First-principles data

When CuInO2 (R-3m) is measured, the volume is 13.60 Å³/atom (diffraction). When 2H-copper indium oxide is calculated with PET-OMat-S (machine-learned potential), the volume is 14.2 Å³ per atom.
When Cu2Cd2N in P4/mmm is calculated with PET-OMat-S (machine-learned potential), the elastic constant C44 is 3.39 GPa, the highest zone-centre vibration of the computed cell is 553.6 cm⁻¹ and the Poisson's ratio (Hill average) is 0.388.
We ran DFT (LDA) on CaTiCd₄Sb₄ in No. 10 and found that its net moment is 0.17 μB per atom.
We ran DFT-PBE on CdHgZn₂S₄ in No. 156 (at the lattice parameters of MgHgZn₂S₄) and found that its lowest optical phonon at the zone centre (negative if imaginary) is 22.83 cm⁻¹.
When unstrained CaZn2Sb2 (P-3m1) is measured, the volume is 25.50 Å³/atom (diffraction). We ran PET-MAD-S 1.6 (machine-learned potential) on CaZn₂Sb₂ in No. 164 (+3% equibiaxial strain in (0001)) and found that its volume is 26.5 Å³ per atom.
When Li₁₃Sn₅ in No. 164 is calculated with DFT-PBE (remark: doubtful: it includes the strain energy of another functional's geometry), the energy of formation is -0.42 eV per atom.
When ZnN₂H₄S in No. 4 is calculated with DFT-PBEsol, the bulk modulus is 29 GPa.
Experiment gives unstrained TiO2 (I41/amd) a volume of 11.35 Å³/atom (298 K, diffraction). We ran Buckingham (force field) on anatase titanium dioxide (-2% uniaxial strain parallel to [110]) and found that its volume is 11.3 Å³ per atom.
When BaPbTi₂O₆ in No. 25 (under uniaxial strain of +2% in the [001] direction, other dimensions fixed) is calculated with DFT-PBEsol (remark: doubtful), the mean electron mass is 0.71 electron masses.
When Si₂CGe in No. 156 (-3.6% uniaxial strain parallel to [0001]) is calculated with PET-OMat-S (machine-learned potential), the energy relative to the unstrained cell is 13.73 meV/atom and the uniaxial stress, positive in tension is -7.791 GPa.
When Hf₅CN₄ in No. 166 (-2.4% equibiaxial strain in (0001)) is calculated with DFT-r2SCAN, the density of states within about 0.2 eV of the Fermi level is 0.251 states/eV per atom.
We ran MACE-MPA-0 (machine-learned potential) on KLaZr₂O₆ in No. 38 and found that its energy of formation is -3.30 eV per atom.
When ScInBN₃ in No. 156 is calculated with GW (G₀W₀@PBEsol), the calculated smallest direct gap is 2.326 eV.
In experiments on CuInS1.5Se0.5 (alloy, I-42d), the band gap is 1.3 eV (film, spray pyrolysis). We ran r2SCANh+D4 on Cu2In2S3Se in C2 (+1% uniaxial strain along [010]) and found that its calculated smallest direct gap is 0.918 eV.
When Mn2Os2O9 in Fdd2 is calculated with PBE+U, the energy of formation is -1.52 eV per atom.
When In₄Sb₂AsP in No. 111 is calculated with PET-MAD-S 1.6 (machine-learned potential), the volume is 30.8 Å³ per atom.
When sodium lanthanum sulfide (NaLaS₂) in No. 166 is calculated with MACE-MPA-0 (machine-learned potential), the volume is 26.1 Å³ per atom.
Measurements on SiC (P3m1) at ambient pressure find a volume of 10.34 Å³/atom (diffraction). We ran PET-MAD-S 1.6 (machine-learned potential) on SiC in R3m (at 9 GPa) and found that its volume is 10.1 Å³ per atom.
We ran DFT-r2SCAN on BaBi₂Ni₂O₇ in No. 155 and found that its net moment is 0.00 μB per atom.
When α-germanium telluride is calculated with PBE0, the calculated smallest direct gap is 1.351 eV.
We ran DFT-r2SCAN on Ag₃CuI₄ in No. 166 and found that its calculated band gap is 0.68 eV.
Measurements on Si3N4 (P63/m) find a formation enthalpy of -828 kJ/mol (powder, 298.15 K, fluorine combustion calorimetry). We ran PBE+D3(BJ) on β-silicon nitride (remark: doubtful: it includes the strain energy of another functional's geometry) and found that its energy of formation is -1.32 eV per atom.
We ran DFT-PBE on CoAuCu₂Sn₄ in No. 156 (-3% uniaxial strain parallel to [112̄0]) and found that its mean transverse strain is 1.098 %.
When Mo₃Si₅C₈ in No. 156 (+1% equibiaxial strain in (101̄0)) is calculated with PET-OMAD-S (machine-learned potential), the volume is 11.3 Å³ per atom.